DFT results

Compound	Space group	System	Theory	Result	expt.
Mg-La-Al compound Mg$_4$LaAl$_3$	P4/mmm	-	HSE06	electronic density of states near the Fermi level (within about 0.2 eV) 0.334 states/eV per atom; polycrystalline shear modulus in the Voigt-Reuss-Hill approximation 30.54 GPa; VRH Young's modulus 75.95 GPa; c$_{11}$ 85.93 GPa; c$_{12}$ 30.25 GPa; c$_{13}$ 30.97 GPa	-
Sb4S2Se3Te	Pm	-	rev-vdW-DF2	V/N 27.8 A^3/atom	-
copper tin telluride (Cu$_2$SnTe$_3$)	Imm2	+0.5% biaxial strain in the (010) plane	r2SCAN	lattice constant a 4.384 Å; lattice parameter b 12.94 Å; c-axis lattice parameter 6.112 Å; density 6.022 g/cm^3; mean nearest-neighbour (NN) spacing 2.616 Å; shortest center-to-vertex distance in the Cu coordination polyhedron 2.579 Å	Cu2SnTe3 (Imm2): a = 4.274, b = 12.833 Å (powder XRD, on the paper's own axes); unstrained Cu2SnTe3 (phase not stated): density 6.31 g/cm³ (X-ray)
Nb-Ir compound Nb$_5$Ir$_7$	Pmm2	+1.2% uniaxial strain along [010]	PBEsol	V/N 15.4 A^3/atom	-